Hf$_4$CuZn$_2$ (space group Cmmm)
functional: r²SCAN
calculated E$_{gap}$: 0.00 eV

Li2Al2SeS3 (space group Pc, no. 7)
functional: r²SCAN
calculated E$_{gap}$: 4.50 eV

Na2LiRhH4 (space group I4/mmm)
functional: PBE0
calculated E$_{gap}$: 1.40 eV

BaSnS$_2$ (space group C2/c)
functional: HSE
calculated E$_{gap}$: 1.78 eV
lab value: BaSnS2 (monoclinic, P21/c): band gap 2.4 eV

Cs$_2$NbSCl$_5$ (space group I4mm)
functional: r²SCANh
calculated E$_{gap}$: 2.97 eV

NaSbS$_2$ (space group Fd$\bar{3}$m)
functional: HSE
calculated E$_{gap}$: 1.87 eV
lab value: NaSbS2 (monoclinic, C2/c): band gap 1.73 eV (powder, 300 K, UV-Vis diffuse reflectance)

BiAu3S3 (space group R3c)
functional: HSE
calculated E$_{gap}$: 1.61 eV

CsBiSe$_2$ (space group R$\bar{3}$m)
functional: r²SCAN+rVV10
calculated E$_{gap}$: 1.38 eV